Benchmark for Li (Fm-3m)

### Density
| source | value | notes |
|---|---|---|
| experiment | 0.5445 g/cm³ | ccp, 78 K |
| DFT (PBEsol) | 0.572 g/cm³ | calculated |
| DFT (PBE) | 0.57 g/cm³ | calculated |
| DFT (r2SCAN) | 0.55 g/cm³ | calculated |

### Lattice constant a
| source | value | notes |
|---|---|---|
| experiment | 4.388 Å | γ, fcc, cold worked, below -201 C |
| experiment | 4.379 Å | β, fcc |
| experiment | 4.4 Å | fcc, 78 K, cold worked |
| experiment | 4.41 Å | fcc, 77 K |
| DFT (r2SCAN) | 4.381 Å | calculated |
| DFT (PBE) | 4.326 Å | calculated |
| DFT (PBEsol) | 4.32 Å | calculated |

### Volume
| source | value | notes |
|---|---|---|
| experiment | 21.35 Å³/atom | diffraction |
| AM05 | 20.14 Å³/atom | calculated |
| DFT (PBEsol) | 20.16 Å³/atom | calculated |
| HSE03 | 20.44 Å³/atom | calculated |
| r2SCAN-L | 19.16 Å³/atom | calculated |
| r2SCAN+D4 | 20.08 Å³/atom | calculated |
| hybrid DFT (HSE06) | 20.46 Å³/atom | calculated |
| PBE+D3 | 18.85 Å³/atom | calculated |
| DFT (PBE) | 20.23 Å³/atom | calculated |
| CHGNet 0.3.0 (machine-learned potential) | 20.62 Å³/atom | calculated |
| revPBE | 21.08 Å³/atom | calculated |
| MACE-MPA-0 (machine-learned potential) | 20 Å³/atom | calculated |
| DFT (r2SCAN) | 20.99 Å³/atom | calculated |
| DFT (LDA) | 18.87 Å³/atom | calculated |
| r2SCAN+D3(BJ) | 20.13 Å³/atom | calculated |